LiCa2Tl (Fm-3m), compare: elements by RPBE -> volume in RPBE 30.38 Å³ per atom, formation energy in RPBE -0.261 eV per atom
CsYCdTe3 (R3m), compare: structure by RPBE -> volume in RPBE 40.96 Å³ per atom, formation energy in RPBE -1.077 eV per atom
WTe2 (R-3m), compare: structure by RPBE -> volume in RPBE 35.74 Å³ per atom, formation energy in RPBE -0.062 eV per atom [measured: WTe2 (Pmn21): formation enthalpy = -38 kJ/mol (single crystal, 298.15 K, fluorine combustion calorimetry)]
delafossite CuFeO2 (R-3m), compare: mixture by RPBE -> volume in RPBE 12.06 Å³ per atom, formation energy in RPBE -0.813 eV per atom, largest moment on an atom in RPBE 3.72 μB [measured: volume = 11.41 Å³/atom (diffraction), formation enthalpy = -512.9 kJ/mol, or -1.329 eV/atom (298 K)]
Mg2TiO3(TeO3) (P-3), compare: mixture by RPBE -> volume in RPBE 15.75 Å³ per atom, formation energy in RPBE -2.178 eV per atom
Cs3MoO3 (R-3), compare: mixture by RPBE -> volume in RPBE 31.69 Å³ per atom, formation energy in RPBE -1.387 eV per atom
LuCuSe2 (P21/c), compare: mixture by RPBE -> volume in RPBE 21.51 Å³ per atom, formation energy in RPBE -1.050 eV per atom
PdBi2 (I4/mmm), compare: structure by RPBE -> volume in RPBE 26.31 Å³ per atom, formation energy in RPBE -0.196 eV per atom [measured: volume = 24.46 Å³/atom (diffraction)]